compound, space group, system, functional, remark, B_0 [GPa], experiment
Co1 Fe1 Ni6, "Pmm2, no. 25", -, MEAM (force field), -, 185, -
Ag2ZnGeSe2Te2, P1, -, PET-MAD-S 1.6 (machine-learned potential), -, 43, -
C₅₀H₄₈N₆Se₂, "P1̄, no. 2", -, r2SCAN+D3(BJ), -, 9, -
Fe1 Mn1 Pt2, "Pmmm, no. 47", -, r²SCAN, not the ground state, 196, -
Mn1 U2, "P6/mmm, no. 191", -, PET-OMat-S (machine-learned potential), -, 188, -
Co1 Ni3 Ru3, "Imm2, no. 44", -, PET-OMat-S (machine-learned potential), -, 220, -
Au1 In2 Ni2 Sn1, "Cmmm, no. 65", -, PET-OMat-S (machine-learned potential), -, 93, -
Cs3 H4 K1 Pd2, "Amm2, no. 38", using the Cs₃RbPd₂H₄ cell parameters, GGA-PBEsol, -, 14, -
AlB2-type WB₂, -, -, optB88-vdW, -, 314, "WB2 (P63/mmc): bulk modulus = 349 GPa (powder, ultrasonic)"
NaLaSi2O6, P4/mmm, -, SevenNet-l3i5 (machine-learned potential), -, 172, -
Ga2 La1 Si2, "P3̄m1, no. 164", using the LaAl₂Si₂ cell parameters, GGA-PBEsol, -, 77, -
TaI3Br, C2/m, -, HSE06+D3(BJ), -, 21, -